Calculated properties

Sr2BiAlO6 [P21/c] / r²SCAN+rVV10 / shear modulus G: 76 GPa / elastic modulus (E): 197 GPa
Ba5O9Sr2 [P-1] / r2SCAN / compression modulus: 67 GPa
δ-MoN [P63mc] / PBEsol / shear modulus G: 232 GPa / elastic modulus (E): 575 GPa [measured: shear modulus 190 GPa (ultrasonic sound velocities)]
Cs6SnO [C2/m] / r2SCAN / formation energy from the elements: -0.50 eV/atom